Computed values

According to r²SCAN shifted to the HSE06 gap, Hf$_{2}$ZrPd$_{4}$Sb$_{4}$ (space group I$\bar{4}$2m) has an ordinary-ray index of refraction at a wavelength of 589 nm of 5.15 and a c-axis refractive index at 589 nm of 5.33.

At the r²SCAN+U shifted to the HSE06 gap level, TlCeBr$_{4}$ (space group C2/c) shows a 589 nm refractive index for polarization 56° off the c-axis of 1.81, a n$_{b}$(589 nm) of 1.82 and a 589 nm refractive index along an indicatrix axis inclined at 18° to a of 1.85.

At the r²SCAN+U shifted to the HSE06 gap level, Co2ScSnO6 (space group R3) shows an ordinary-ray index of refraction at a wavelength of 589 nm of 2.23 and a c-axis refractive index at 589 nm of 2.19.

According to r²SCAN+U shifted to the HSE06 gap, LiMn$_{3}$F$_{7}$ (space group Cmcm) has a n (E ∥ a, λ = 589 nm) of 1.51, a n$_{b}$(589 nm) of 1.52 and a c-axis refractive index at 589 nm of 1.52.

According to r²SCAN+rVV10 shifted to the HSE06 gap, FrIBr6 (space group C2/m) has a 589 nm refractive index along an indicatrix axis inclined at 29° to a of 2.35, a n$_{b}$(589 nm) of 3.90 and a 589 nm refractive index for polarization 45° off the c-axis of 4.91.

According to r²SCAN shifted to the HSE06 gap, Ag$_{7}$NbS$_{6}$ (space group Pc) has a n$_{b}$(589 nm) of 3.16, a refractive index n for 589 nm light polarised nearly normal to the b–c plane of 3.20 and a 589 nm refractive index for polarization 6° off the c-axis of 3.22.

According to r²SCAN+rVV10 shifted to the HSE06 gap, Pa$_{3}$TeBr$_{7}$ (space group P3m1) has an ordinary-ray index of refraction at a wavelength of 589 nm of 1.61 and a c-axis refractive index at 589 nm of 2.05.

At the r²SCAN+U shifted to the HSE06 gap level, tetratitanium heptoxide (Ti$_{4}$O$_{7}$) (space group P1) shows a 589 nm refractive index along an indicatrix axis inclined at 55° to a of 1.44, a 589 nm refractive index for polarization 34° off the c-axis of 2.17 and a 589 nm refractive index along an indicatrix axis inclined at 35° to a of 2.28.

At the r²SCAN+rVV10 shifted to the HSE06 gap level, C$_{6}$H$_{10}$O (space group P2$_{1}$2$_{1}$2$_{1}$) shows a n (E ∥ a, λ = 589 nm) of 1.62, a n$_{b}$(589 nm) of 1.64 and a c-axis refractive index at 589 nm of 1.57.

At the r²SCAN shifted to the HSE06 gap level, Na$_{2}$PbZnF$_{8}$ (space group Cmmm) shows a n (E ∥ a, λ = 589 nm) of 1.49, a n$_{b}$(589 nm) of 1.45 and a c-axis refractive index at 589 nm of 1.52.

At the r²SCAN+rVV10 shifted to the HSE06 gap level, β-zirconium diiodide shows a n (E ∥ a, λ = 589 nm) of 2.68, a n$_{b}$(589 nm) of 3.59 and a c-axis refractive index at 589 nm of 2.81.

According to r²SCAN+rVV10 shifted to the HSE06 gap, C$_{30}$H$_{28}$N$_{6}$NiO$_{4}$S$_{2}$ (space group P$\bar{1}$) has a real part of the refractive index at 589 nm with the electric field 57° off the b axis of 1.62, a 589 nm refractive index for polarization 42° off the c-axis of 2.13 and a real part of the refractive index at 589 nm with the electric field 33° off the b axis of 2.30.

According to r²SCAN+rVV10 shifted to the HSE06 gap, gold(I) iodide (AuI) (space group P4$_{2}$/ncm) has an ordinary-ray index of refraction at a wavelength of 589 nm of 2.82 and a c-axis refractive index at 589 nm of 2.87.

According to r²SCAN+rVV10 shifted to the HSE06 gap, Cu2As4S3Cl2 (space group P21/m) has a n$_{b}$(589 nm) of 2.73, a refractive index n for 589 nm light polarised nearly normal to the b–c plane of 2.85 and a 589 nm refractive index for polarization 6° off the c-axis of 2.91.

At the r²SCAN+rVV10 shifted to the HSE06 gap level, C16H16Cl2GaNO3 (space group P-1) shows a 589 nm refractive index along an indicatrix axis inclined at 26° to a of 1.63, a real part of the refractive index at 589 nm with the electric field 57° off the b axis of 2.00 and a real part of the refractive index at 589 nm with the electric field 37° off the b axis of 2.36.

According to r²SCAN+rVV10 shifted to the HSE06 gap, RbTl$_{2}$VSe$_{4}$ (space group I$\bar{4}$2m) has an ordinary-ray index of refraction at a wavelength of 589 nm of 3.48 and a c-axis refractive index at 589 nm of 2.77.

According to r²SCAN+U shifted to the HSE06 gap, GdCr3(BO3)4 (space group R32) has an ordinary-ray index of refraction at a wavelength of 589 nm of 1.95 and a c-axis refractive index at 589 nm of 1.87.

According to r²SCAN shifted to the HSE06 gap, Mg$_{2}$ScSbO$_{6}$ (space group R3) has an ordinary-ray index of refraction at a wavelength of 589 nm of 1.90 and a c-axis refractive index at 589 nm of 1.87.

According to r²SCAN+rVV10 shifted to the HSE06 gap, SrCuSbSe3 (space group P21/m) has a 589 nm refractive index along an indicatrix axis inclined at 25° to a of 3.47, a 589 nm refractive index for polarization 38° off the c-axis of 3.83 and a n$_{b}$(589 nm) of 3.84.

According to r²SCAN+rVV10 shifted to the HSE06 gap, cesium uranyl chloride (Cs$_{2}$UO$_{2}$Cl$_{4}$) (space group C2/m) has a 589 nm refractive index for polarization 44° off the c-axis of 1.73, a 589 nm refractive index along an indicatrix axis inclined at 33° to a of 1.76 and a n$_{b}$(589 nm) of 1.77. Measurements on Cs2UO2Cl4 (C2/m) find a refractive index of 1.608 (at 589 nm, least principal value).

According to r²SCAN shifted to the HSE06 gap, Mg$_{2}$CdAs$_{2}$ (space group P3m1) has an ordinary-ray index of refraction at a wavelength of 589 nm of 3.96 and a c-axis refractive index at 589 nm of 4.36.

At the r²SCAN+U shifted to the HSE06 gap level, CaV$_{4}$O$_{9}$ (space group P4/n) shows an ordinary-ray index of refraction at a wavelength of 589 nm of 1.93 and a c-axis refractive index at 589 nm of 2.20.

At the r²SCAN shifted to the HSE06 gap level, RTP (rubidium titanyl phosphate) shows a n (E ∥ a, λ = 589 nm) of 1.83, a n$_{b}$(589 nm) of 1.83 and a c-axis refractive index at 589 nm of 1.91. Experiment gives RbTiO(PO4) (Pna21) a refractive index of 1.7652 (single crystal, at 1064.4 nm, least principal value, 298 K) and a refractive index of 1.8014 (at 632.8 nm, middle principal value).

According to r²SCAN+U shifted to the HSE06 gap, MnTaVO$_{6}$ (space group P$\bar{3}$1c) has an ordinary-ray index of refraction at a wavelength of 589 nm of 3.61 and a c-axis refractive index at 589 nm of 3.50.